Calculated properties

barium bismuth niobium oxide (Ba2BiNbO6) (Pmm2, no. 25)
functional: rVV10
formation energy: -2.59 eV atom⁻¹

Ge6SeTe5 (Cm, no. 8)
functional: SCAN
formation energy: -0.07 eV atom⁻¹

TiReS2Se2 (P3m1)
functional: rev-vdW-DF2
formation energy: -0.73 eV atom⁻¹

ordered GaP0.4As0.6 (Cm, no. 8)
functional: GGA-PBEsol
formation energy: -0.35 eV atom⁻¹

Hg4SeSTe2 (P4/mmm)
functional: r²SCAN+rVV10
formation energy: -0.06 eV atom⁻¹

Ni2GeSi (Pmc21)
functional: GGA-PBEsol
remark: doubtful: it includes the strain energy of another functional's geometry
formation energy: -0.44 eV atom⁻¹

ordered Hf0.5Ti0.5MoN2 (Pmm2, no. 25)
functional: SevenNet-0 (machine-learned potential)
formation energy: -0.96 eV atom⁻¹

VSe (Fm-3m), started as rocksalt
functional: GGA-PBEsol
remark: not the ground state
formation energy: -0.31 eV atom⁻¹

tin molybdenum telluride (SnMoTe4) (P-6m2, no. 187)
functional: DFT-LDA
formation energy: -0.05 eV atom⁻¹

tungsten zirconium sulfide (WZrS4) (P-3m1, no. 164)
functional: r²SCAN
remark: doubtful: it includes the strain energy of another functional's geometry
formation energy: -1.16 eV atom⁻¹

ordered Cd0.5Hg0.5Se (P3m1, no. 156)
functional: GGA-PBEsol
formation energy: -0.38 eV atom⁻¹

Zn3SSeTe (P3m1)
functional: GGA-PBEsol
formation energy: -0.34 eV atom⁻¹

rock-salt NaCl (Fm-3m)
functional: PBE+D3
formation energy: -1.99 eV atom⁻¹
experiment: formation enthalpy = -411 kJ/mol (298 K, thermochemical table)

ordered Zr0.25Hf0.75Si2 (C222, no. 21)
functional: DFT-LDA
remark: doubtful: it includes the strain energy of another functional's geometry
formation energy: -0.62 eV atom⁻¹

K3NbO8 (I-42m)
functional: GGA-PBEsol
formation energy: -1.46 eV atom⁻¹

GaAl2P2As (Imm2, no. 44)
functional: GGA-PBEsol
formation energy: -0.47 eV atom⁻¹